In the lab, AgCl (Fm-3m) shows a bulk modulus of 44.19 GPa (rock salt, single crystal, 293 K, adiabatic, ultrasonic pulse). We ran PET-OMAD, Reuss's bound at 300 K, on a structure that the potential relaxed and DFT didn't on chlorargyrite (silver(I) chloride) and found that its K0 is 51 GPa.
As measured, BaCu2GeS4 (P3121) has a band gap of 2.49 eV (UV-vis diffuse reflectance). When BaCu2GeS4 (#152) (r²SCAN-relaxed geometry) is calculated with LC-ωPBE, the calculated minimum vertical gap between the valence and conduction bands is 7.28 eV.
As measured, CdSe (P63mc) has a formation enthalpy of -0.707 eV/atom (300 K). We ran hybrid DFT (HSE06) on hexagonal cadmium selenide and found that its ΔHf is -0.76 eV atom⁻¹.
We ran HSE06+D3 on spinel zinc chromite and found that its highest Γ-point phonon frequency including LO-TO splitting is 737 cm^-1.